Computed values

We ran GW (G0W0@PBE) on 4H-CSi (space group P63mc, no. 186) and found that its theoretical band gap is 3.07 eV. In the lab, it shows a band gap of 3.3 eV (4H, approximate).

When Ba2PPd4Sb3 (space group P4mm, no. 99) is calculated with GGA-PBE, the density is 7.282 g/cm³, the mean distance to the nearest neighbour is 2.810 Å, the lattice constant a is 4.492 Å, the lattice constant c is 12.39 Å and the mean distance from the Sb site to its 5 nearest neighbours is 2.772 Å.

When AlCu3Ni2 (space group Pm, no. 6) (biaxial ε∥ = +1.2%, (001) plane) is calculated with DFT-LDA, the density of states within about 0.4 eV of the Fermi level is 0.758 states/eV per atom, the spin polarisation near the Fermi level is -30.75 % and the largest spin moment on one atom is 0.399 μB.

When Ge4Si3Sn (space group Cm, no. 8) (Cm ordered phase, 38% dissimilar pairs) is calculated with GFN1-xTB (tight binding), the volume is 24.1 Å³ per atom.

We ran MACE-MPA-0+D3(BJ) (machine-learned potential) on Ba2O6PbZr (space group P4/mmm, no. 123) and found that its formation energy is -2.70 eV per atom.

We ran GGA-PBE on rock salt NZr and found that its volume is 12.2 Å³ per atom. As measured, it has a volume of 11.99 Å³/atom (diffraction).

We ran DFT-LDA on GaN5Sc4 (space group R3m, no. 160) and found that its hole mass (harmonic mean over directions) is 2.156 m_e.

We ran MACE-MPA-0+D3(BJ) (machine-learned potential) on CuPt-ordered GaInP2 (biaxial ε∥ = +0.75%, (0001) plane) and found that its energy relative to the unstrained cell is 1.166 meV/atom and its mean in-plane stress, positive in tension is 1.064 GPa.